DFT results

formula	symmetry	case	measured	functional	remark	result
SrZnBi2	I4/mmm	-	-	r2SCAN	-	integrated solar absorptance A_sol of an optically flat surface 48 %; negative of the ratio of the real to the imaginary part of the permittivity at 555 nm 0.00; R(555 nm) 44 %; T_vis (daylight, 10 nm thick film) 28 %; reflectance difference between polarizations at 555 nm 3 points; Ep,mid/Ep,max of the three principal plasma energies 1
NaSbO2	C2/c, no. 15	-	-	r2SCAN	-	electron DOS mass 0.45 m_0; minimum directional electron effective mass 0.28 m_0; maximum directional electron effective mass 0.71 m_0; interband spacing to the next-higher band at the electron band edge 1.66 eV; valence-band DOS effective mass 2.27 m_0; smallest principal effective mass of holes 0.62 m_0
Y2SiCl2	P63mc, no. 186	-	-	HSE06	-	theoretical direct band gap 0.88 eV
InTi4N3	R-3m, no. 166	-	-	r2SCAN	the magnetic order is undecided	net magnetization 0.03 μB/atom
Na2BaUOS4	P4/m, no. 83	-	-	HSE06	-	theoretical energy gap 1.61 eV
Li2PtCd	F-43m, no. 216	-	-	r2SCAN	-	density ρ 8.45 g/cm3; energy relative to competing phases -3 meV per atom; cohesive energy 2.96 eV per atom; density of states at the Fermi level 0.29 per eV per atom
Cs2SrH2F2	I4/mmm, no. 139	-	-	r²SCAN+rVV10	-	density ρ 3.77 g/cm3; energy relative to competing phases 25 meV per atom; cohesive energy 3.40 eV per atom
SbO2	Pnna	-	SbO2 (Pna21): band gap = 3.26 eV (powder, UV-vis absorption at room temperature)	HSE06	-	theoretical energy gap 3.37 eV
CaMgCdBr6	P312	-	-	r²SCAN+rVV10, harmonic	-	minimum optical phonon frequency at q = 0 (r2SCAN, imaginary given as negative) 41 cm-1; highest Γ-point phonon frequency without LO-TO splitting (r2SCAN) 246 cm-1; ω_min at cell-doubling q-points (r2SCAN, negative if imaginary) 19 cm-1; wavenumber of the largest imaginary mode at the r²SCAN level (written as negative, 0 if absent) 0 cm-1; highest frequency in the r²SCAN phonon dispersion 272 cm-1; r2SCAN phonon frequency averaged over all modes 125 cm-1
Rb4TiO4	I-4, no. 82	-	-	HSE06	-	theoretical energy gap 3.60 eV
Zn2PoO3Cl2	Pna21, no. 33	-	-	r²SCAN+rVV10	-	formation energy from the elements -1.33 eV per atom
NaPb2SbTe4	Cmmm	-	-	r²SCAN+rVV10	-	density ρ 6.73 g/cm3; energy relative to competing phases 13 meV per atom; cohesive energy 3.02 eV per atom
tetragonal BaTiO3	-	-	density = 6000 kg/m³, or 6 g/cm³ (tetragonal)	r²SCAN+rVV10	-	density ρ 6.05 g/cm3; energy relative to competing phases -47 meV per atom; cohesive energy 6.63 eV per atom
orthorhombic SiS2	Ibam, no. 72	-	-	r²SCAN+rVV10 with independent particles and HSE06's gap, where absorption reaches 1 per μm	by direct transitions alone, 0.74 eV above the indirect gap	optical absorption edge taken at α = 1 μm⁻¹ 4.59 eV
TlInSe2	P63/mmc	-	TlInSe2 (tetragonal, I4/mcm): density = 7.18 g/cm³ (single crystal, 293 K)	r2SCAN	-	density ρ 7.25 g/cm3; energy relative to competing phases 31 meV per atom; cohesive energy 3.03 eV per atom
ScRh6P4	P-6, no. 174	compare: mixture	-	BEEF-vdW against the same mixture	-	BEEF-vdW energy relative to the mixture of competing phases 27 meV per atom
K3Pt4Au11	P6/mmm	-	-	r2SCAN	-	V/N 20.8 Å^3/atom
In4Sn	P3m1	wavelength: 633, thickness: 10	-	PBEsol, from the optical spectrum	-	intraband plasma frequency 8.58 eV
ScAlC	Cmcm, no. 63	-	-	r2SCAN	-	intrinsic resistivity at 300 K 20.0 micro-ohm cm
γ-GaSe	-	-	band gap = 2.1 eV (Photoluminescence)	HSE06	-	theoretical direct band gap 1.86 eV
B1 RbI	-	-	band gap = 6.1 eV (rocksalt)	HSE06	-	theoretical direct band gap 4.93 eV
PdAu3Tl2Sb2	Pm	-	-	PBEsol	-	V/N 22.4 Å^3/atom
HfTiO4	Cmm2, no. 35	-	-	G₀W₀@r²SCAN	-	lowest direct Eg^QP (G0W0 from r2SCAN) 4.79 eV; Eg,dir − Eg (G0W0 on r2SCAN) 0.22 eV
ZrCr2H4	I41/a, no. 88	-	-	r2SCAN	-	density ρ 5.46 g/cm3; energy relative to competing phases 52 meV per atom; cohesive energy 3.36 eV per atom; density of states at the Fermi level 0.26 per eV per atom
TaOsPt4Si	P4/mmm	-	-	r2SCAN	-	V/N 15.3 Å^3/atom
KNaSb2S4	C2	gap: HSE06, wavelength: 589, thickness: 500	-	an independent-particle absorption spectrum with spin-orbit coupling (r²SCAN, with HSE06's shift)	-	theoretical energy of the absorption threshold above the fundamental gap, including spin–orbit interaction 0.37 eV; refractive index n at 589 nm (with SOC) 2.90; Δn (589 nm, with SOC) 0.764
YCd2AuS4	P-3m1, no. 164	-	-	r²SCAN+rVV10	-	formation energy from the elements -1.14 eV per atom
SiOS	Cmc21	-	-	HSE06	-	theoretical energy gap 4.91 eV
Na3Ir4As4	I-43m, no. 217	-	-	r2SCAN	-	density ρ 8.89 g/cm3; energy relative to competing phases 26 meV per atom; cohesive energy 4.35 eV per atom; density of states at the Fermi level 0.35 per eV per atom
LiNi2MnO4	I4/mmm, no. 139	-	-	r²SCAN+U	-	formation energy from the elements -1.67 eV per atom
RbHgF3	Cmce, no. 64	-	-	r2SCAN	-	net magnetization 0.00 μB/atom
tetragonal CsPbCl3	-	-	CsPbCl3 (cubic perovskite, Pm-3m): density = 4.168 g/cm³ (323 K, X-ray density)	r²SCAN+rVV10	-	density ρ 4.28 g/cm3; energy relative to competing phases 13 meV per atom; cohesive energy 3.39 eV per atom